DFT results

Within r2SCAN+rVV10, HgReCl6 (P-31c) is found to have a net moment of 0.00 μB/atom.
Be$_{2}$CrF$_{6}$ (P$\bar{1}$, no. 2) was studied in r2SCAN+U, where its net moment equals 0.00 μB/atom.
Dy$_{2}$GaGe$_{2}$ (Immm, no. 71) was studied in r2SCAN (remark: 4f moments left out), where its net moment equals 0.00 μB/atom.
NaReO4 (Cmcm) was studied in HSE06, where its net moment equals 0.00 μB/atom.
Within r2SCAN+rVV10, AuCs$_{6}$SbTe (P2$_{1}$2$_{1}$2$_{1}$, no. 19) is found to have a net moment of 0.00 μB/atom.
Within PBE, Cu$_{2}$S (Fm$\bar{3}$m, no. 225) is found to have a net moment of 0.00 μB/atom.
Within r2SCAN, In$_{3}$Ni$_{2}$ (P$\bar{3}$m1, no. 164) is found to have a net moment of 0.00 μB/atom.
Within r2SCAN, Ti6ZnGe (Pm-3) (remark: the magnetic order is undecided) is found to have a net moment of 0.00 μB/atom.
NiSe$_{2}$Zr (P3m1, no. 156) was studied in r2SCAN, where its net moment equals 0.00 μB/atom.
Within r2SCAN+rVV10, F$_{3}$SnTl (P2$_{1}$, no. 4) is found to have a net moment of 0.00 μB/atom.
Within PBE, Ni3GeTe2 (P63/mmc) is found to have a net moment of 0.00 μB/atom.
Within HSE06+D3, AgBiOSe (P4/nmm, no. 129) is found to have a net moment of 0.00 μB/atom.
Au2HgIn3 (Pn-3m) was studied in r2SCAN, where its net moment equals 0.00 μB/atom.
Within r2SCAN+rVV10, BiUTe (I4/mmm) is found to have a net moment of 0.00 μB/atom. Measurements on BiUTe (P4/nmm) find a saturation moment per atom of 0.7333 μB (single crystal, along c, 2 K, VSM magnetisation against field).
Be$_{2}$IrSiTb (I4mm, no. 107) was studied in PBE (remark: 4f moments left out), where its net moment equals 0.00 μB/atom.
Fe$_{3}$Rh (Fm$\bar{3}$m, no. 225) was studied in r2SCAN, where its net moment equals 2.40 μB/atom. In the lab, Fe0.75Rh0.25 (alloy) shows a saturation moment per atom of 2.39 μB (0 K).